{"formula": "ordered PtNiGe₀.₅Si₁.₅", "sg": "#6", "case": "+1.6% biaxial strain in the (001) plane", "xc": "DFT-PBEsol", "volume [Å³/atom]": 13.9}
{"formula": "Sc5Al2As7", "sg": "C2/m", "xc": "SevenNet-l3i5 (machine-learned potential)", "volume [Å³/atom]": 20.1}
{"formula": "MnFe₂Al", "sg": "#139", "xc": "PET-OMat-S (machine-learned potential)", "volume [Å³/atom]": 11.5}
{"formula": "lead metagermanate", "sg": "#221", "case": "+1% uniaxial strain along [001]", "xc": "vdW-DF-cx", "volume [Å³/atom]": 11.8, "measured": "unstrained PbGeO3 (R-3): volume 17.08 Å³/atom (293 K, diffraction)"}
{"formula": "In3Ga5Sb8", "sg": "Pm", "case": "+1% uniaxial strain along [001]", "xc": "PET-OMAD-S (machine-learned potential)", "volume [Å³/atom]": 30.9}
{"formula": "Pb3ZrTi2O9", "sg": "Pmm2", "case": "+2% biaxial strain in the (001) plane", "xc": "DFT-r2SCAN", "volume [Å³/atom]": 13.7}
{"formula": "Ti2Ni2GeSi3", "sg": "Pm", "xc": "DFT-PBE", "volume [Å³/atom]": 14.1}
{"formula": "YNiC₂", "sg": "#38", "case": "-2% biaxial strain in the (001) plane", "xc": "PET-OMAD-S (machine-learned potential)", "volume [Å³/atom]": 11.6}